Crystal; Symmetry; System; Method; Remark; Net magnetic moment [μB/atom]; measured
tetragonal Fe3Co3Pd2; P4mm; -; PBEsol; -; 1.74; -
orthorhombic CoAlNO; Pmc21; -; TASK; not the ground state; 0.75; -
monoclinic Hf2Fe7; C2/m; -; N12; -; 1.49; -
UIrAl; P-62m; -; HSE06; -; 0.73; saturation moment per atom = 0.32 μB (magnetization)
SmIr3B; Pm-3m; -; WC; -; 1.01; -
tetragonal MnFe4Co4Ni; P4mm; -1.5% uniaxial strain along [110]; GAM; -; 2.10; -
Eu2O2Se; P-3m1; -; mBEEF; -; 2.40; -
hexagonal Nb2CrFe3; P63/mmc; +2.4% uniaxial strain along [0001]; HISS; -; 1.25; -
rhombohedral Nb2VCr2N5; R3m; -; r2SCAN; -; 0.52; -
monoclinic Ni2Pd8Ga; C2/m; -; vdW-DF; -; 0.25; -
Nb5Fe; P4/mmm; -; PBEsol; -; 0.09; -
tetragonal Hf2Pt2Co2ZnGa; P-4m2; at 1.5 GPa; r2SCAN; -; 0.38; -
monoclinic Rh3Ni3Cu; Cm; -; PBEsol; -; 0.40; -
monoclinic Fe5Co3NiPd; Cm; -; v2-sregTM; -; 2.03; -
PdAu2Fe4; Cmmm; -; r2SCAN; -; 1.72; -
tetragonal BaCrS2; P4/nmm; spins parallel; HSE06; -; 1.00; -
tetragonal Ni3Mg; I4/mmm; on the lattice of Pd3Mg; PBEsol; -; 0.32; -
tetragonal FeAu12In3; P4/mmm; -; PBEsol; -; 0.19; -
tetragonal MnGaGe; P4/nmm; -; LDA+SOC; -; 0.53; net moment = 0.553 μB/atom (at 4.2 K, from the saturation magnetisation)
monoclinic HfZrVTe6; Cm; spins alternating (110) planes; rVV10; -; 0.00; -
rhombohedral Mn2ZnC; R-3m; -; AM05; -; 1.03; -
tetragonal Pd6NiAu; P4/mmm; spins alternating (110) planes; r2SCAN; doubtful; 0.00; -
hexagonal Mn3ZnGe2; P6/mmm; -; PBEsol+SOC; -; 0.80; -
tetragonal HfPdCo; I4mm; -; r2SCAN; -; 0.41; -
rhombohedral Pd3Pt2Ni3; R3m; at 8 GPa; r2SCAN; -; 0.53; -
CrPt7; I4/mmm; -3% uniaxial strain along [001]; N12; doubtful; 0.31; -
orthorhombic CrPt2; Immm; on the lattice of NbPt2; AM05; -; 0.77; -
tetragonal Pb2RuTaO6; P4/mmm; -; r2SCAN; -; 0.10; -
rhombohedral Ru2Ag2Co; R3m; spins parallel; r2SCAN; -; 0.35; -
Mn2CoInN; P4/mmm; +2% biaxial strain in the (001) plane; WC; -; 0.66; -
SrCaFeGeO6; F-43m; on the lattice of SrCaFeSnO6; LDA (VWN); -; 0.40; -
orthorhombic MnCoSi; Pnma; +2% biaxial strain in the (001) plane; MS1; -; 1.28; -